Formula	Space group	System	experiment	Functional	Remark	Result
Hg1 Na4 P2	No. 166	(11-20)-oriented surface, 9.9 Å thick film	-	DFT (PBEsol)	-	computed bandgap 0.81 eV
Pb2MoO5	C2/m	H substituting for O (site 3 of 4), 1 in 20	-	r2SCAN meta-GGA	doubtful: two programs disagree under PBEsol	maximum local spin moment 0.398 μ_B
ordered Cs₀.₅K₀.₅C	No. 62	(010)-oriented surface, 14.6 Å thick film	-	DFT (PBEsol)	-	EA 0.81 eV
Br1 Cs1	-	film with its surfaces parallel to the (10-10) planes, around 13 angstroms thick, outermost cesium swapped out for rubidium	-	DFT (PBEsol)	-	avg. NN distance rNN 3.441 angstrom; separation of the outermost nuclei along the surface normal 10.14 angstrom; nearest-neighbour separation between a substitutional atom and the host film 3.334 angstrom
CdI2-type VBr₂	No. 164	isolated sheet, 2 monolayers	-	HISS	not the ground state	ionisation energy 7.25 eV
Co2AlGe	P4/mmm	Si substituting for Ge, 1 in 8	-	r2SCAN meta-GGA	-	near-Fermi-level density of states (DOS, window half-width ≈ 0.4 eV) 0.476 states/eV per atom
Be1 Ge2 Mg1 N4	No. 40	-	-	SevenNet-0 (machine-learned potential)	-	GH 89.95 GPa; Hill-averaged Young's modulus 228.0 GPa; highest phonon frequency at q = 0 for the cell used in the calculation 755.3 cm⁻¹; Voigt-Reuss-Hill Poisson ratio ν_VRH 0.267; longitudinal sound velocity vl (polycrystalline) 7.895 km/s; S-wave velocity of the polycrystalline material 4.449 km/s
As1 Ba1 Pd1	-	film with its surfaces parallel to the (11-20) planes, around 9 angstroms thick, outermost palladium swapped out for nickel	-	vdW-DF2	-	near-Fermi-level density of states (DOS, window half-width ≈ 0.2 eV) 0.951 states/eV per atom
ordered PdSe₀.₅S₀.₅	No. 77	-	-	vdW-DF-cx	-	near-Fermi-level density of states (DOS, window half-width ≈ 0.4 eV) 0.440 states/eV per atom
Sn5S8Se2	P-3m1	-	SnS1.6Se0.4 (alloy, P-3m1): band gap 1.9 eV (300 K, piezoreflectance)	HSE06+D3(BJ)	-	computed maximum gap around the Fermi energy 1.585 eV; computed electronic gap between occupied and empty levels 1.585 eV
RhPt5Pd4	P4/mmm	(110) surface, 7.8 Å film	-	HSE06 hybrid DFT	-	near-Fermi-level density of states (DOS, window half-width ≈ 0.2 eV) 1.022 states/eV per atom
Mo1 Ni5	No. 216	-	-	DFT (PBEsol)	-	near-Fermi-level density of states (DOS, window half-width ≈ 0.4 eV) 0.996 states/eV per atom; GH 118.5 GPa; Hill-averaged Young's modulus 307.3 GPa; C11 389.1 GPa; C12 182.7 GPa; C44 130.1 GPa